crystal  symmetry  system  theory  result  measured
C$_{2}$H$_{5}$NO$_{2}$  P2$_{1}$  at 4 GPa  HSE06+D3  calculated direct band gap 7.077 eV; relative enthalpy ΔH vs. the P31 polymorph -1.32 meV atom⁻¹  -
indium telluride In$_{7}$Te$_{10}$  R32  +0.75% biaxial strain in the (0001) plane  r2SCANh  calculated direct band gap 1.875 eV  -
K2AgAuSe2  C2/m  on the lattice of K2AgAuS2  DSH  calculated direct band gap 3.925 eV  -
silver phosphide Ag$_{3}$P$_{11}$  Cm  at 3 GPa  vdW-DF3-opt1  calculated direct band gap 1.173 eV  -
BeP2  P21/c  at 5 GPa  PBEsol0  calculated direct band gap 2.376 eV  -
Li$_{2}$Ba$_{2}$AsBi  P$\bar{6}$m2  -  LDA  calculated direct band gap 0.593 eV  -
Al$_{2}$B$_{4}$N$_{3}$As$_{3}$  Amm2  -  DD-PBE0+SOC  calculated direct band gap 1.382 eV  -
GeO$_{2}$  P2$_{1}$/c  on the lattice of TiO2  GW (G0W0 from r2SCAN)  calculated direct band gap 3.411 eV  unstrained GeO2 (rutile, P42/mnm): band gap = 4.68 eV
21R-SiC  R3m  -1% uniaxial strain along [1-100]  PBEsol  calculated direct band gap 2.817 eV  unstrained SiC (3C, F-43m): smallest direct gap = 5.8 eV (X5v-X1c critical point transition, assigned with band calculation, reflectivity)
COS  R3m  -1% biaxial strain in the (10-10) plane  HSE06+D3  calculated direct band gap 6.342 eV  -
Y$_{2}$Si$_{2}$O$_{7}$  Fd$\bar{3}$m  -  revTPSS  calculated direct band gap 5.175 eV  -
monoclinic HfO2  P21/c  -2.25% biaxial strain in the (001) plane, other dimensions held  GW (G0W0 from PBE)  calculated direct band gap 5.810 eV  unstrained HfO2 (monoclinic, P21/c): smallest direct gap = 5.61 eV (powder, 300 K, diffuse reflectance)